Simulation summary

Q: What does r2SCAN+rVV10 give for rhombohedral CrCl3 (-1.5% uniaxial strain along [11-20])?
A: The mean atomic volume is 21.9 Å^3/atom.
In experiments on unstrained CrCl3 (P3212), the volume is 22.60 Å³/atom (diffraction).

Task: estimate the LDA result for AlB3N4 [Imm2] (at 1.5 GPa) (remark: doubtful).
Answer: directional harmonic mean hole mass ⟨1/mh*⟩⁻¹ 1.132 m0

Q: What does PBEsol give for Ni3Pb2S2 [R-3m] (+3% biaxial strain in the (0001) plane)?
A: The ⟨σ∥⟩ (tension positive) is 3.058 GPa.

Q: What does LDA give for SnGe3Si2N8 [Pm]?
A: The distance from silicon to the closest atom in its first coordination shell is 1.732 Å and the maximum first-shell bond length around silicon is 1.813 Å.

Q: What does PET-OMat-S (machine-learned potential) give for TaMnSi [P-62m]?
A: The B0 is 185 GPa.

Q: What does MACE-MPA-0 (machine-learned potential) give for Ta3Nb3Sn2 [R32]?
A: The second-order elastic constant C44 is 70.34 GPa.

Q: What does PBEsol give for HfTiN [Pmn21]?
A: The DOS at the Fermi level is 0.472 states/eV per atom.

Task: estimate the PET-MAD-S 1.6 (machine-learned potential) result for Al4PN3 [P-43m].
Answer: B0 169 GPa

Task: estimate the HSE06@PBE result for rutile SnO2 [P42/mnm].
Answer: theoretical smallest direct gap 2.854 eV
In the lab, it shows a band gap of 3.7 eV (rutile, 0 K).

Q: What does PBE give for Ba2CaSn3O9 [Amm2]?
A: The CBM effective mass is 0.17 m0.

Task: estimate the LDA result for 3R-WS2 [R3m].
Answer: mean atomic volume 17.1 Å^3/atom
In the lab, it shows a volume of 17.74 Å³/atom (diffraction).

Q: What does PET-OMat-S (machine-learned potential) give for ilmenite-type MgSnO3 [R-3]?
A: The arithmetic mean of the Voigt and Reuss shear moduli is 73.08 GPa, the E_VRH is 186.5 GPa, the second-order elastic constant C11 is 270.1 GPa, the second-order elastic constant C12 is 112.6 GPa, the second-order elastic constant C13 is 73.69 GPa and the second-order elastic constant C33 is 210.2 GPa.

Task: estimate the PBEsol result for In4GaAlN6 [Cm].
Answer: mean atomic volume 13.7 Å^3/atom

Task: estimate the WC result for B2 AuZn [Pm-3m].
Answer: mean atomic volume 15.5 Å^3/atom
When AuZn (Pm-3m) is measured, the volume is 15.48 Å³/atom (diffraction).

Task: estimate the PBE result for MgTlGe [P63mc].
Answer: theoretical VBM–CBM gap 0.00 eV

Q: What does MACE-MPA-0+D3(BJ) (machine-learned potential) give for Sr2BiAsO6 [I4/m]?
A: The mean atomic volume is 13.8 Å^3/atom.

Task: estimate the PBEsol result for NbSnS2 [P63/mmc] (at 1.5 GPa) (remark: doubtful).
Answer: density of electronic states g(E) within roughly 0.2 eV on either side of the Fermi level 0.314 states/eV per atom

Task: estimate the PBE+U result for K2B2MnO6 [R-3m].
Answer: magnetic moment 0.00 μB/atom

Task: estimate the PBE result for HgZnSe2 [P3m1] (+1.6% biaxial strain in the (10-10) plane, other dimensions held) (remark: doubtful: the gap is so narrow that the bands may be crossed or inverted).
Answer: theoretical smallest direct gap 0.037 eV

Task: estimate the r2SCAN+D3(BJ)-ATM result for TiVO4 [I-4m2] (started as I-4m2).
Answer: density of electronic states g(E) within roughly 0.2 eV on either side of the Fermi level 0.549 states/eV per atom, spin polarization around the Fermi energy 99.99 % and largest atomic spin magnetic moment 0.860 Bohr magnetons

Q: What does MACE-MPA-0 (machine-learned potential) give for a two-dimensional crystal of InGaSe2 (+0.75% biaxial strain in its plane)?
A: The strain-induced change in total energy is 0.937 meV/atom and the average in-plane stress (tensile positive) is 0.570 N/m.

Task: estimate the PBE result for NbCoPb [F-43m] (+3% biaxial strain in the (110) plane).
Answer: theoretical VBM–CBM gap 0.76 eV

Task: estimate the GFN1-xTB (tight binding) result for zinc-blende InP [F-43m] (+3.6% shear strain between [110] and [001]).
Answer: min. optical phonon freq. at Γ (imag. as negative) 329.1 1/cm

Task: estimate the r²SCAN result for CaHgF3 [R3c].
Answer: mean atomic volume 16.5 Å^3/atom